Calculated properties

Compound, Symmetry, System, Functional, Remark, Computed energy band gap [eV], experiment
lithium formate monohydrate (LiCH₃O₃), -, under an applied pressure of 2 GPa, HSE06@PBE, -, 7.2, -
orthorhombic zinc orthostannate, "Pbam, no. 55", +1% equibiaxial strain in (001), LAK, -, 2.2, -
trigonal ordered MoSe₀.₅Te₁.₅, "P3m1, no. 156", -, PBE+D3(BJ), -, 0.5, -
trigonal LaGd₃S₆, "P3m1, no. 156", -, HSEsol, -, 2.5, -
tetragonal Zn₆S₅Se, "P4̄m2, no. 115", -, HSE06@PBE, -, 3.1, -
gamma-germanium monotelluride, "Pnma, no. 62", -, rev-vdW-DF2, -, 0.3, "GeTe (distorted rock salt, R3m): band gap = 0.6 eV"
W3Co3Ge2Si, P-62m, -, GGA-PBEsol, -, 0.0, -
α-ferrous sulphate, "Cmcm, no. 63", "+2.4% uniaxial deformation along [100], cell otherwise fixed", GGA-PBE, -, 0.0, -
tetragonal BaSnZr₂O₆, "P4/mmm, no. 123", -, HSE06@PBE, -, 4.3, -
carobbiite (potassium fluoride), -, -, DFT-LDA, -, 6.4, band gap = 10.8 eV
Td-tungsten telluride, -, -1.2% equibiaxial strain in (001), MS2, -, 0.0, "WTe2 (6-layer polytype, Pmn21): band gap = 0.03 eV (film, doped, 2 layers, 10 K, ARPES)"
trigonal InGa₅SbAs₅, "P3m1, no. 156", -, HSE, -, 0.4, -
Pb2ScNbO6, P4/mmm, -, B3LYP, -, 2.9, "Pb2ScNbO6 (alloy, Pm-3m): band gap = 3.2 eV (optical absorption edge)"
hexagonal VMoS₄, "P6̄m2, no. 187", same cell size and shape as TaMoS₄, r2SCAN+rVV10, -, 0.0, -
trigonal W₃MoSSe₇, "P3m1, no. 156", -, PBE+D3(BJ), -, 0.7, -
rock-salt sodium bromide, "Fm3̄m, no. 225", -, PBE+D3, -, 4.2, band gap = 7.1 eV
tetragonal Pb₂HfTiO₆, "P4/mmm, no. 123", -, HSE03, -, 2.6, -
hexagonal zinc(II) selenide, -, -, PW91, -, 1.4, band gap = 2.83 eV (wurtzite)
MgZn2O3, P-3m1, -, PBE+D3(BJ), -, 1.9, "MgZn2O3 (alloy, P63mc): band gap = 3.99 eV (film, optical transmission)"
cubic ScPb2TaO6, Fm-3m, -, PBEsol0, -, 4.7, -
rhombohedral AgNbS₃, "R3c, no. 161", -, GGA-PBE, -, 0.2, -
monoclinic ordered InP₀.₅As₀.₅, "Cm, no. 8", +1.6% equibiaxial strain in (001), HSE, "doubtful: the step to a band edge, which was taken from another method's bands, may not hold here", 0.5, -
tetragonal PdIrGe, "P4/nmm, no. 129", -, GGA-PBE, -, 0.0, -
Mg2PbBiBr3, P4/mmm, -, PBE+D3, -, 0.0, -